Calculated properties

MgBe2N2 [P-3m1, no. 164] by GW (G₀W₀@PBE) => theoretical direct gap Eg,dir 7.052 eV
MoVS4 [P-6m2, no. 187], -1.6% (0001) biaxial strain by PBE+D3(BJ) => magnetization M 0.11 μB/atom
NbMo2N3 [P-6m2, no. 187] by SCAN (remark: doubtful: it includes the strain energy of another functional's geometry) => ΔE vs. P-3m1 order 2.575 meV atom⁻¹
Si2N2O [Cmc21] by SCAN => theoretical energy band gap 5.60 eV
Cu2ZnO4 [I41/amd] by SevenNet-0 (machine-learned potential) => cell volume per atom 11.7 Å³/atom
PZT 50/50 [Pmm2, no. 25], Pmm2 starting configuration by PBEsol => cell parameter a 4.008 Å, cell length b 7.934 Å, c lattice constant 4.273 Å, mass per unit volume 7.938 g/cm³, mean nearest-neighbor separation 2.033 Å, shortest interatomic distance involving Pb 2.469 Å
Sr2ZrPbO6 [C2/m] by LDA (remark: doubtful: it includes the strain energy of another functional's geometry) => formation enthalpy -2.90 eV/atom
BC2P [P2221] by GW (G₀W₀@PBE) => theoretical direct gap Eg,dir 1.545 eV
Pt3PdGe2Si2 [Pm, no. 6] by r²SCAN => cell parameter a 5.674 Å, cell length b 3.628 Å, c lattice constant 6.111 Å, mass per unit volume 11.79 g/cm³, mean nearest-neighbor separation 2.446 Å, cell angle beta (conventional cell) 90.09 °
WCrN2 [P-3m1, no. 164], keeping the WMoN2 lattice by PBE => mean nearest-neighbor separation 2.161 Å, avg. NN distance at the Cr site (6 neighbors) 2.136 Å
Cu2InScO4 [P-3m1, no. 164] by PBE (remark: without LO-TO splitting) => highest optical phonon frequency at Γ 699 cm^-1
InGa2As3 [Imm2, no. 44], +1% equibiaxial strain in (010), other strain components zero by PBEsol (remark: without LO-TO splitting) => highest optical phonon frequency at Γ 250 cm^-1
titania [P6222, no. 180] by PBEsol => one-third of the trace of the high-frequency dielectric tensor 3.647, orientationally averaged refractive index in the long-wavelength limit 1.910, optical birefringence (extraordinary minus ordinary) 0.035, lowest q = 0 optical phonon frequency ν_opt (minus sign if imaginary) -29.58 cm^-1; vs observed: TiO2 (anatase, I41/amd): refractive index 2.554 (at 589 nm); TiO2 (phase not stated): size of the birefringence 0.287 (single crystal); TiO2 (rutile, P42/mnm): electronic permittivity 7.37 (weighted mean over directions)
Ge2SbAlS5, isolated sheet by PBEsol => cell parameter a 3.701 Å, mean nearest-neighbor separation 2.574 Å, thickness between the outermost atoms 12.26 Å, shortest S–neighbor distance in the first coordination shell 2.374 Å, longest S bond length in the first coordination shell 2.850 Å
Pb2HfRuO6 [Fm-3m, no. 225], uniaxial [110] strain of +2.25%, laterally clamped by MACE-MPA-0 (machine-learned potential) => strain energy per atom 4.888 meV atom⁻¹, uniaxial stress (tension positive) 4.907 GPa
ZrTa2Nb3N6 [C2/m, no. 12], under 12 GPa pressure by PBE => cell volume per atom 10.6 Å³/atom
In2AlSbAs2 [P3m1, no. 156], +1.6% equibiaxial strain in (0001), other strain components zero by PET-OMat-S+D3(BJ) (machine-learned potential) => lowest q = 0 optical phonon frequency ν_opt (minus sign if imaginary) 30.61 cm^-1
BaBrI [F-43m, no. 216], under 8 GPa pressure by r²SCAN => lowest q = 0 optical phonon frequency ν_opt (minus sign if imaginary) 124.1 cm^-1
orthorhombic nickel monosilicide [Pnma, no. 62], [001] axis strained uniaxially by +2.4% by GFN1-xTB (tight binding) (remark: doubtful: it relaxed to a cell whose proportions differ from the given one's by over 8%; without LO-TO splitting) => highest optical phonon frequency at Γ 292 cm^-1; vs observed: NiSi (Pnma): highest zone-centre phonon 398 cm⁻¹ (film, Raman scattering at room temperature)
HfTi3O8 [Immm], -0.75% uniaxial strain along [010] by GFN1-xTB (tight binding) => reciprocal of the direction-averaged inverse hole effective mass 0.787 mₑ, strain energy per atom 0.456 meV atom⁻¹, uniaxial stress (tension positive) -2.002 GPa
SiO2 [P6222], -3% biaxial strain in the (11-20) plane by PBE+D3(BJ) => theoretical direct gap Eg,dir 5.824 eV; vs observed: unstrained SiO2 (P42/mnm): optical gap 8.75 eV (single crystal, 290 K, optical absorption threshold)
ScTaAg2Ga2 [Pmc21, no. 26] by PBEsol => cell volume per atom 16.9 Å³/atom
CoPtSi2Ge2 [R-3m, no. 166] by PET-OMat-S (machine-learned potential) (remark: without LO-TO splitting) => highest optical phonon frequency at Γ 298 cm^-1
CoRuGeSi [P21] by PBE => mass per unit volume 8.307 g/cm³, mean nearest-neighbor separation 2.364 Å, cell parameter a 4.678 Å, cell length b 4.742 Å, c lattice constant 4.700 Å, cell angle beta (conventional cell) 91.14 °